DFT results

HSE run on Na2CdCoO4 (#82) finished: theoretical least direct gap = 2.53 eV
HSE run on TlIn2PaBr8 (P2/m) finished: theoretical least direct gap = 1.49 eV, theoretical band gap with spin-orbit coupling = 1.28 eV, theoretical least direct gap with spin-orbit coupling = 1.30 eV
r²SCAN+rVV10 run on Cs2LiEuBr6 (#225) finished: theoretical least direct gap = 0.17 eV
HSE run on Li2MnPaSe4 (#119) finished: theoretical least direct gap = 1.84 eV
r²SCAN+U run on HgMn3O7 (#148) finished: theoretical least direct gap = 1.77 eV, theoretical band gap with spin-orbit coupling = 1.72 eV
HSE run on PbCuP2O7 (#14) finished: theoretical least direct gap = 3.96 eV, theoretical band gap with spin-orbit coupling = 3.93 eV
HSE run on SrSeO4 (Cmce) finished: theoretical least direct gap = 6.12 eV, theoretical band gap with spin-orbit coupling = 5.91 eV
HSE run on Cs2PaOBr5 (#107) finished: theoretical least direct gap = 4.40 eV, theoretical band gap with spin-orbit coupling = 4.13 eV, theoretical least direct gap with spin-orbit coupling = 4.16 eV
HSE run on SrPu2H8 (C2/m) finished: theoretical least direct gap = 2.78 eV
HSE run on Kurrol's salt KPO3 finished: theoretical least direct gap = 7.02 eV, theoretical band gap with spin-orbit coupling = 7.02 eV
HSE run on Sn3(P2O7)2 (#2) finished: theoretical least direct gap = 4.75 eV, theoretical band gap with spin-orbit coupling = 4.56 eV, theoretical least direct gap with spin-orbit coupling = 4.75 eV
HSE run on La2Be2SiO7 (#113) finished: theoretical least direct gap = 6.57 eV, theoretical band gap with spin-orbit coupling = 6.56 eV
HSE run on Ca5Zr3F22 (#18) finished: theoretical least direct gap = 7.78 eV, theoretical band gap with spin-orbit coupling = 7.78 eV
HSE run on Y2Cu2O5 (Pna21) finished: theoretical least direct gap = 3.64 eV
r²SCAN+U run on CuCrF5 (#12) finished: theoretical least direct gap = 2.15 eV
r²SCAN+rVV10 run on HoTe2O5Cl (#2) (remark: 4f levels left out) finished: theoretical least direct gap = 3.26 eV, theoretical band gap with spin-orbit coupling = 3.21 eV, theoretical least direct gap with spin-orbit coupling = 3.21 eV
r²SCAN run on CaAl4S7 (#31) finished: theoretical least direct gap = 3.93 eV
HSE run on Ca3PbBr6Cl2 (C2/m) finished: theoretical least direct gap = 4.62 eV, theoretical band gap with spin-orbit coupling = 3.86 eV, theoretical least direct gap with spin-orbit coupling = 4.00 eV
HSE run on BaTiO3 (C2/c) finished: theoretical least direct gap = 5.81 eV, theoretical band gap with spin-orbit coupling = 5.81 eV [expt.: BaTiO3 (perovskite, P4mm): band gap 3.3 eV (approximate); BaTiO3 (tetragonal, P4mm): smallest direct gap 3.13 eV (single crystal, 298 K, from k^2 extrapolation, optical absorption edge)]
r²SCAN+rVV10 run on C36H42Cr (C2) finished: theoretical least direct gap = 2.32 eV
HSE run on C15H19N (#2) finished: theoretical least direct gap = 4.74 eV, theoretical band gap with spin-orbit coupling = 4.71 eV
HSE run on BaSrSn (Pnma) finished: theoretical least direct gap = 0.46 eV, theoretical band gap with spin-orbit coupling = 0.44 eV, theoretical least direct gap with spin-orbit coupling = 0.44 eV
HSE run on Mn3W(PO4)6 (R3) finished: theoretical least direct gap = 3.23 eV, theoretical band gap with spin-orbit coupling = 3.22 eV
HSE run on Sr2EuAsCl3 (P4/mmm) finished: theoretical least direct gap = 1.86 eV
HSE run on CuTiTeO6 (C2/c) finished: theoretical least direct gap = 3.62 eV, theoretical band gap with spin-orbit coupling = 3.46 eV
HSE run on Ba2NbVO6 (#139) finished: theoretical least direct gap = 1.79 eV
HSE run on β-NaFeO2-type CdGeN2 finished: theoretical least direct gap = 2.26 eV, theoretical band gap with spin-orbit coupling = 2.26 eV
r²SCAN+rVV10 run on Fr2Te (#225) finished: theoretical least direct gap = 2.14 eV, theoretical band gap with spin-orbit coupling = 1.53 eV, theoretical least direct gap with spin-orbit coupling = 1.95 eV
r²SCAN+rVV10 run on NH4HS2O7 (#14) finished: theoretical least direct gap = 6.26 eV
HSE run on K3PbRh3O8 (#166) finished: theoretical least direct gap = 2.82 eV, theoretical band gap with spin-orbit coupling = 2.55 eV, theoretical least direct gap with spin-orbit coupling = 2.79 eV
r²SCAN+rVV10 run on C11H18N2Sn (#2) finished: theoretical least direct gap = 3.19 eV, theoretical band gap with spin-orbit coupling = 3.19 eV
GW (G₀W₀@r²SCAN) run on M'-TbTaO4 (remark: 4f levels left out) finished: theoretical least direct gap = 6.73 eV, quasiparticle weight at valence top = 0.78, quasiparticle weight at conduction bottom = 0.82, theoretical band gap with spin-orbit coupling = 6.24 eV, theoretical least direct gap with spin-orbit coupling = 6.68 eV [expt.: TbTaO4 (C2/c): band gap 4.0 eV (optical transmittance)]